Computed values

HISS gives TiRuPtCu (Pmmm) a theoretical band gap of 0.00 eV.

DFT-PBEsol predicts that Be2SnZn2Te5 (Imm2) (remark: without LO-TO splitting) has a highest phonon wavenumber at q = 0 (without LO–TO splitting) of 489 cm⁻¹.

LDA (VWN) gives orthorhombic Pd5Ag3 (#65) a theoretical band gap of 0.00 eV.

DFT (r2SCAN) predicts that tetragonal Ba2Lu2O5 (#123) (at 4 GPa) has a theoretical band gap of 2.30 eV.

r2SCAN+D3(BJ) gives orthorhombic KAu2PSe4 (#23) (remark: doubtful: it includes the strain energy of another functional's geometry) a formation energy of -0.38 eV/atom.

OFR2 gives monoclinic NbSe2I2 (#12) a theoretical band gap of 1.07 eV.

hybrid DFT (HSE06) predicts that trigonal InMnGaF6 (#149) (-1.5% biaxial strain in the (0001) plane) has a lowest Γ-point phonon frequency excluding acoustic modes (imaginary reported as negative) of 48.84 cm⁻¹.

DFT-PBEsol gives Ag2Sc2S3Se (C2) (-2% biaxial strain in the (001) plane) a total energy per atom referenced to zero strain of 2.496 meV per atom and an average in-plane stress (tensile positive) of -0.819 GPa.

DFT-PBEsol gives orthorhombic HfMo2N (#65) a lowest Γ-point phonon frequency excluding acoustic modes (imaginary reported as negative) of 111.2 cm⁻¹.

DFT-PBEsol predicts that Mg3BeSe4 (P-43m) has a V/N of 23.6 A^3/atom.

DFT (LDA) predicts that tetragonal WRh4 (#139) has a near-Fermi-level density of states (DOS, window half-width ≈ 0.2 eV) of 1.072 states/eV per atom.

DFT-PBEsol gives monoclinic Sc3Bi2Te (#12) (remark: doubtful: it relaxed to a cell whose proportions differ from the given one's by over 8%) a near-Fermi-level density of states (DOS, window half-width ≈ 0.4 eV) of 0.475 states/eV per atom and a highest Gamma-point phonon wavenumber of the calculated cell of 212.3 cm⁻¹.

DFT (r2SCAN) predicts that monoclinic Li2LuBiTe4 (#10) has a mean bond length at the Li site for 6-fold coordination of 3.062 Å.

vdW-DF2 predicts that SrSn4Se2S3 (Immm) has a V/N of 29.5 A^3/atom.

In the lab, HfNiGe (Pnma) shows a = 6.5, b = 3.81, c = 7.29 Å (quoted from experiment, on the paper's own axes). DFT (r2SCAN) predicts that orthorhombic HfNiGe (#62) has a mass per unit volume of 11.38 g cm⁻³, a mean NN distance of 2.502 Å, an a-axis lattice constant of 6.480 Å, a b-axis lattice constant of 3.845 Å, a c of 7.259 Å and an average nearest-neighbor distance at the 11-coordinate Hf site of 2.852 Å.

vdW-DF3-opt1 predicts that hexagonal W4Ni3 (#191) has a V/N of 13.4 A^3/atom.

PBEsol0+SOC predicts that LiSc2NbO6 (R3) (+4.5% biaxial strain in the (0001) plane, other dimensions held) has a lowest Γ-point phonon frequency excluding acoustic modes (imaginary reported as negative) of 137.8 cm⁻¹.

optB88-vdW gives monoclinic ordered Sn0.5Ge0.5Se2 (#12) a shear modulus (VRH average) of 15.24 GPa, a Hill Young's modulus E_H of 39.49 GPa and a Poisson's ratio (Voigt–Reuss–Hill average) of 0.296.

DFT (r2SCAN) gives tetragonal CsK2AsO4 (#121) (at 10 GPa) an a-axis lattice constant of 6.142 Å, a c of 7.107 Å, a mass per unit volume of 4.336 g cm⁻³, a mean NN distance of 2.041 Å and a volume strain ε_V of -16.77 %.

DFT (LDA) gives orthorhombic Pt3Pd3Ag3In2Ga (#35) (remark: doubtful: it includes the strain energy of another functional's geometry) a formation energy of -0.31 eV/atom.

AM05 gives Pb2HgSnS4 (Pmm2) a theoretical band gap of 0.00 eV.

DFT (r2SCAN) gives orthorhombic Ta5Sn (#65) an a-axis lattice constant of 4.615 Å, a b-axis lattice constant of 13.72 Å, a c of 3.495 Å, a mass per unit volume of 15.36 g cm⁻³ and a mean NN distance of 2.847 Å.

HLE16 predicts that LiK2BiCl6 (R3) has a m_h* (harmonic average over directions) of 3.404 m0.

rVV10 predicts that hexagonal GST-147 (+0.75% uniaxial strain along [11-20]) has a V/N of 33.2 A^3/atom.

r2SCANh gives Cd3ZnSe4 (P-43m) a theoretical minimum direct energy gap of 1.745 eV.

PET-MAD-S 1.6 (machine-learned potential) predicts that In3Ga3P4Sb2 (P3m1) has a lowest Γ-point phonon frequency excluding acoustic modes (imaginary reported as negative) of 28.12 cm⁻¹.

PET-OMAD-S (machine-learned potential) gives orthorhombic MgBe3S2Te2 (#38) a lowest Γ-point phonon frequency excluding acoustic modes (imaginary reported as negative) of 57.62 cm⁻¹.

DFT (LDA) gives tetragonal Hf2GeN4 (#122) (+2.4% uniaxial strain along [001], other dimensions held) a theoretical minimum direct energy gap of 1.547 eV.

DFT (r2SCAN) predicts that monoclinic In4Sn (#12) (+0.75% biaxial strain in the (001) plane) has a V/N of 26.8 A^3/atom.

Measurements on Sn (Fd-3m) find a volume of 34.19 Å³/atom (diffraction). HISS gives diamond cubic tin a V/N of 34.5 A^3/atom.

DD-r2SCANH+SOC gives orthorhombic TeOH2 (#29) a theoretical minimum direct energy gap of 2.327 eV.

Experimentally, Bi2O2Se (I4/mmm) has a thermal conductivity of 1 W/(m K) (polycrystal, 295 K, measured total), a thermal conductivity of 1.74 W/(m K) (single crystal, in the basal plane, 300 K, frequency-domain thermoreflectance) and a thermal conductivity of 0.92 W/(m K) (single crystal, along c, 300 K, frequency-domain thermoreflectance). DFT (r2SCAN) predicts that Bi2O2Se (I4/mmm) (remark: doubtful: two programs disagree under PBEsol) has a mean phonon thermal conductivity κ_ph at a temperature of 300 K of 1.804 W m-1 K-1, an in-plane (⊥ c) lattice thermal conductivity at 300 K of 2.198 W m-1 K-1, a lattice contribution to the c-axis thermal conductivity at 300 K of 1.017 W m-1 K-1 and an average lattice thermal conductivity of the isotopically pure crystal at 300 K of 1.810 W m-1 K-1.